Formula	Symmetry	Method	Result	measured
HgIBr	#36	HSE06 with spin-orbit coupling	share of the conduction edge's spins on one axis in HSE06 65 %; spin splitting at the conduction edge in HSE06 15 meV; band gap with spin-orbit coupling in HSE06 2.67 eV; share of the valence edge's spins on one axis in HSE06 99 %; spin splitting at the valence edge in HSE06 40 meV; linear coefficient of the conduction edge's spin splitting in HSE06 0.27 eV Å	HgIBr (alloy, Cmc21): band gap 2.7 eV (approximate absorption edge from UV-vis diffuse reflectance)
AgPbTeI	#156	HSE06 with spin-orbit coupling	share of the conduction edge's spins on one axis in HSE06 50 %; spin splitting at the conduction edge in HSE06 174 meV; band gap with spin-orbit coupling in HSE06 0.92 eV; spin splitting at the valence edge in HSE06 150 meV; Rashba coefficient of the conduction edge in HSE06 2.34 eV Å; Rashba coefficient of the valence edge in HSE06 0.05 eV Å	-
4H-CdI2	P63mc	HSE06 with spin-orbit coupling	share of the conduction edge's spins on one axis in HSE06 95 %; spin splitting at the conduction edge in HSE06 3 meV; band gap with spin-orbit coupling in HSE06 2.77 eV; spin splitting at the valence edge in HSE06 0.000 meV; Rashba coefficient of the conduction edge in HSE06 0.13 eV Å; Rashba coefficient of the valence edge in HSE06 0.00 eV Å	band gap 3.2 eV (an indirect gap, at an unstated temperature, by optical absorption, on a single crystal)
SrCaZnBiAs	#46	HSE06 with spin-orbit coupling	share of the conduction edge's spins on one axis in HSE06 97 %; spin splitting at the conduction edge in HSE06 3 meV; band gap with spin-orbit coupling in HSE06 0.30 eV; share of the valence edge's spins on one axis in HSE06 75 %; spin splitting at the valence edge in HSE06 12 meV; Rashba coefficient of the conduction edge in HSE06 0.13 eV Å	-